Calculated properties

LiZrTe2 in R-3m was studied in hybrid DFT (HSE06), where its cell volume per atom equals 24.8 Å³/atom.
RbSiF5 in R32 was studied in DFT (r2SCAN), where its cell volume per atom equals 15.7 Å³/atom.
Within DFT (r2SCAN), anatase hafnium(IV) oxide (no spin) is found to have a cell volume per atom of 14.0 Å³/atom. In the lab, HfO2 (P21/c) shows a volume of 11.53 Å³/atom (diffraction).
K2NaMgP in P4/nmm was studied in r2SCAN+rVV10, where its cell volume per atom equals 35.0 Å³/atom.
BaIr in P63/mmc was studied in DFT (PBEsol), where its cell volume per atom equals 29.1 Å³/atom.
Within DFT (r2SCAN), triiron nitride in C2221 is found to have a cell volume per atom of 10.5 Å³/atom. In experiments on Fe3N (P6322), the volume is 10.58 Å³/atom (diffraction).
HfGeAs in P4/nmm was studied in DFT (r2SCAN), where its cell volume per atom equals 18.4 Å³/atom.
SrPt2P2 in I4/mmm was studied in DFT (r2SCAN), where its cell volume per atom equals 17.9 Å³/atom.
thallous chlorate in R3m was studied in DFT (r2SCAN), where its cell volume per atom equals 17.1 Å³/atom.
Tl2CaF4 in I4/mmm was studied in DFT (r2SCAN), where its cell volume per atom equals 19.1 Å³/atom.
RaPdO2 in Cmcm was studied in r2SCAN+rVV10, where its cell volume per atom equals 18.3 Å³/atom.
Zr2RuRhSb2 in P-4m2 was studied in DFT (r2SCAN), where its cell volume per atom equals 20.9 Å³/atom.
Within DFT (PBE), Ti3MoC4 in Pmmm is found to have a cell volume per atom of 10.2 Å³/atom.
Na2SrP6 in P6/mmm was studied in DFT (r2SCAN), where its cell volume per atom equals 24.6 Å³/atom.
Within DFT (r2SCAN), CaMgBeN2 in I4mm is found to have a cell volume per atom of 12.8 Å³/atom.
HfZnAl2 in I4/mmm was studied in DFT (r2SCAN), where its cell volume per atom equals 16.7 Å³/atom.
Within DFT (r2SCAN), TcOs3Pt2Be2 in P4mm is found to have a cell volume per atom of 12.7 Å³/atom.
Within r2SCAN+rVV10, CdSnAsP in I212121 is found to have a cell volume per atom of 26.5 Å³/atom.
Within r2SCAN+rVV10, Pb3SnTe4 in R-3m is found to have a cell volume per atom of 33.6 Å³/atom.
Hf6OsTe2 in P-62m was studied in DFT (r2SCAN), where its cell volume per atom equals 21.0 Å³/atom.
Within DFT (PBEsol), Li2ZnGa in F-43m is found to have a cell volume per atom of 14.0 Å³/atom.
caesium tungstate in Pnma was studied in DFT (r2SCAN), where its cell volume per atom equals 23.5 Å³/atom.
Na2MgGeO4 in I-4 was studied in DFT (PBEsol), where its cell volume per atom equals 13.3 Å³/atom.
Within r2SCAN+rVV10, KLiTe in P-6m2 is found to have a cell volume per atom of 31.3 Å³/atom. In the lab, KLiTe (P4/nmm) shows a volume of 30.12 Å³/atom (diffraction).